DFT results

Compound & Space group & Case & Functional & Cell volume per atom [Å^3/atom] & lab value \\
\hline
monoclinic TlLiBr2Cl2 & P2_1/m, no. 11 & 2 + 2 superlattice & DFT-LDA & 24.3 & - \\
Ti10VCr & P-62m & 2 + 2 superlattice & SevenNet-0 (machine-learned potential) & 16.6 & - \\
MoPdPt & Cmmm & 1 + 1 superlattice & EAM (force field) & 15.4 & - \\
hexagonal TaYN2 & P6_3/mmc, no. 194 & - & GGA-PBEsol & 11.8 & - \\
orthorhombic FeMn2Ge3 & Cmmm, no. 65 & - & PET-OMat-S (machine-learned potential) & 14.9 & - \\
CuAu-ordered CuInS2 & P-4m2 & - & GGA-PBEsol & 20.8 & CuInS2 (I-42d): volume = 21.22 Å³/atom (diffraction) \\
BaSrC4 & C2/m & 2 + 2 superlattice & PET-OMat-S+D3(BJ) (machine-learned potential) & 21.0 & - \\
rhombohedral MoS2 & R-3m, no. 166 & - & rev-vdW-DF2 & 17.5 & MoS2 (R3m): volume = 17.68 Å³/atom (diffraction) \\
AlSe & Fm-3m & - & MS-B86bl & 20.1 & - \\
A15 Cr3Si & - & - & GGA-PBEsol & 11.1 & volume = 11.81 Å³/atom (diffraction) \\
tetragonal Cu2AuNiPt2Fe2 & P-4m2, no. 115 & 2 + 2 superlattice & EAM (force field) & 12.6 & - \\
orthorhombic SnSiO4 & Cmmm, no. 65 & - & vdW-DF-cx & 10.2 & - \\